Simulation summary

- trigonal Zn2MgN2 (P-3m1): r2SCAN meta-GGA formation enthalpy -0.32 eV atom⁻¹
- 3R-WSe2: r²SCAN+rVV10 formation enthalpy -0.61 eV atom⁻¹; vs observed: WSe2 (P63/mmc): formation enthalpy = -185.5 kJ/mol (powder, 298.15 K, fluorine combustion calorimetry)
- monoclinic TiPbO3 (P21/m): r2SCAN meta-GGA formation enthalpy -2.52 eV atom⁻¹; vs observed: TiPbO3 (macedonite, P4mm): formation enthalpy = -1198.7 kJ/mol (298.15 K)
- monoclinic SrHfP2O8 (C2/m): r2SCAN meta-GGA formation enthalpy -3.08 eV atom⁻¹
- Ba3Rh2RuO9 (R3m): r2SCAN meta-GGA formation enthalpy -1.95 eV atom⁻¹
- monoclinic RbSbB2O6 (Cc): r2SCAN meta-GGA formation enthalpy -2.21 eV atom⁻¹
- triclinic BiAgP2S6 (P-1): r²SCAN+rVV10 formation enthalpy -0.35 eV atom⁻¹
- monoclinic BiLaO3 (C2/c): r2SCAN meta-GGA formation enthalpy -2.45 eV atom⁻¹
- Zr9Ni2P4 (P4/mbm): r2SCAN meta-GGA formation enthalpy -1.07 eV atom⁻¹
- orthorhombic BeB2C2 (Pmmn): r2SCAN meta-GGA formation enthalpy -0.15 eV atom⁻¹
- rhombohedral Co2Ba6ON6 (R-3): r2SCAN meta-GGA formation enthalpy -0.87 eV atom⁻¹
- monoclinic Ga2ZnSe2S2 (C2): r2SCAN meta-GGA formation enthalpy -0.82 eV atom⁻¹
- Nb2CS MAX phase (P63/mmc): r2SCAN meta-GGA formation enthalpy -0.94 eV atom⁻¹
- rhombohedral IrZnF6 (R-3): r2SCAN meta-GGA formation enthalpy -2.01 eV atom⁻¹
- thortveitite-type Cd2As2O7 (C2/m): r2SCAN meta-GGA formation enthalpy -1.42 eV atom⁻¹
- trigonal MnBiSbO6 (P-31c): r²SCAN+U formation enthalpy -1.70 eV atom⁻¹
- monoclinic Ba4MgC4N8F2 (P21/c): r2SCAN meta-GGA formation enthalpy -1.44 eV atom⁻¹
- La2Cu(SeO3)4 (P21/c): r2SCAN meta-GGA formation enthalpy -1.74 eV atom⁻¹
- olivine FePO4 (Pnma): r²SCAN+U formation enthalpy -2.19 eV atom⁻¹; vs observed: formation enthalpy = -299.6 kcal/mol, or -2.165 eV/atom (heterosite)
- triclinic Ta3S5 (P1): r2SCAN meta-GGA formation enthalpy -1.24 eV atom⁻¹
- hexagonal V2Ba3S7 (P63): r²SCAN+rVV10 formation enthalpy -1.83 eV atom⁻¹
- monoclinic Ca6SeS5 (C2/m): r2SCAN meta-GGA formation enthalpy -2.43 eV atom⁻¹
- tetragonal ZrBaO3 (I4/mcm): r2SCAN meta-GGA formation enthalpy -3.60 eV atom⁻¹; vs observed: ZrBaO3 (Pm-3m): formation enthalpy = -1780 kJ/mol (298 K, Barin's thermochemical tables)
- TlCrF4 (C2/c): r²SCAN+U formation enthalpy -2.73 eV atom⁻¹
- monoclinic Lu6BaGe7O24 (P21/m): r2SCAN meta-GGA formation enthalpy -2.78 eV atom⁻¹
- BaCe2MnS5 (I4/mcm): r2SCAN meta-GGA formation enthalpy -2.17 eV atom⁻¹
- tetragonal ordered Mg0.25Hg0.75Te (I-42m): r²SCAN+rVV10 formation enthalpy -0.36 eV atom⁻¹
- ZnS2O7 (P-1): r2SCAN meta-GGA formation enthalpy -1.44 eV atom⁻¹
- orthorhombic CrBiO3: r²SCAN+U formation enthalpy -1.85 eV atom⁻¹
- orthorhombic ZrK2O3 (Pnma): r2SCAN meta-GGA formation enthalpy -2.69 eV atom⁻¹
- β-ZnC2O4: r2SCAN meta-GGA formation enthalpy -1.34 eV atom⁻¹; vs observed: formation enthalpy = -984.7 kJ/mol (powder)
- monoclinic OsSbS (P21/c): r2SCAN meta-GGA formation enthalpy -0.34 eV atom⁻¹